First-principles data

Q: What does r2SCAN meta-GGA give for ScNdOS$_{2}$ in P4/nmm, tetragonal?
A: The volume per atom is 19 Å^3/atom.

Task: estimate the HSE06 hybrid DFT result for CrTi$_{2}$HfC$_{4}$ in C2/m, monoclinic.
Answer: volume per atom 10 Å^3/atom

Task: estimate the PET-MAD-S 1.6 (machine-learned potential) result for Al$_{3}$Cu$_{3}$Ru in R3m, rhombohedral.
Answer: volume per atom 13 Å^3/atom

Q: What does DFT (PBEsol) give for Ag5PO4F2 in Amm2?
A: The volume per atom is 14 Å^3/atom.

Q: What does rev-vdW-DF2 give for W3Se2Te4 in P3m1?
A: The volume per atom is 25 Å^3/atom.

Task: estimate the vdW-DF2 result for mercury telluride in P6$_{4}$22, hexagonal.
Answer: volume per atom 37 Å^3/atom
Experimentally, HgTe (F-43m) has a volume of 34.01 Å³/atom (diffraction).

Task: estimate the DFT (PBEsol) result for MoHfCa$_{2}$O$_{6}$ in Fm$\bar{3}$m, cubic.
Answer: volume per atom 13 Å^3/atom

Q: What does HSE06+D3 give for Ga$_{7}$InSe$_{5}$S$_{3}$ in P3m1, trigonal (biaxially strained by -3% in the (0001) plane)?
A: The volume per atom is 23 Å^3/atom.

Task: estimate the PBEsol+U result for Si2N2O in Cmc21.
Answer: volume per atom 12 Å^3/atom
Experiment gives it a volume of 11.82 Å³/atom (diffraction).

Q: What does DFT (PBEsol) give for TaHg3 in P-6m2?
A: The volume per atom is 20 Å^3/atom.

Task: estimate the rev-vdW-DF2 result for alpha-nitrogen in Pa$\bar{3}$, cubic (P = 1 GPa) (remark: doubtful: the pseudopotential, basis or grid may have caused an error).
Answer: volume per atom 18 Å^3/atom

Task: estimate the DFT (PBEsol) result for SnZn$_{4}$S$_{5}$ in R$\bar{3}$m, rhombohedral.
Answer: volume per atom 17 Å^3/atom